Calculated properties

When Al3Ge (Fm-3m) is calculated with PBEsol, the calculated band gap Eg is 0.00 eV.

We ran HSE06 on Pb5SnTe6 (C2/m) and found that its calculated band gap Eg is 0.92 eV.

As measured, unstrained BaO (rocksalt, Fm-3m) has a band gap of 4.0 eV. We ran LDA on rock-salt BaO (Fm-3m) (+1% biaxial strain in the (001) plane) and found that its calculated band gap Eg is 1.65 eV.

In the lab, unstrained NbB2 (AlB2 type, P6/mmm) shows a band gap of 0 eV (a metal, no gap). We ran LDA on AlB2-type niobium diboride (+3.6% shear deformation between [11-20] and [0001]) and found that its calculated band gap Eg is 0.00 eV.

Experiment gives NbS2 (P63/mmc) a band gap of 0 eV (a metal, no gap). We ran rVV10 on 2H-niobium disulphide and found that its calculated band gap Eg is 0.00 eV.

When GaWO4F (P4/nmm, #129) is calculated with HSE06, the calculated band gap Eg is 5.15 eV.

We ran LDA on LiIrSe2 (R-3m) (-3% biaxial strain in the (11-20) plane) and found that its calculated band gap Eg is 0.41 eV.

When Ga4PAs2Sb (R3m, #160) is calculated with r2SCAN (remark: doubtful: the gap is so narrow that the bands may be crossed or inverted), the calculated band gap Eg is 0.06 eV.

When NaTe (P63/mmc, #194) is calculated with PBE0, the calculated band gap Eg is 1.57 eV.

When Ga3Al2P5 (I-4m2, #119) is calculated with PBEsol, the calculated band gap Eg is 1.47 eV.

When chalcopyrite zinc tin nitride (-0.5% (001) biaxial strain) is calculated with BLYP, the calculated band gap Eg is 0.22 eV.

When Ga3BP4 (R3m) (at 10 GPa) is calculated with PBEsol, the calculated band gap Eg is 0.56 eV.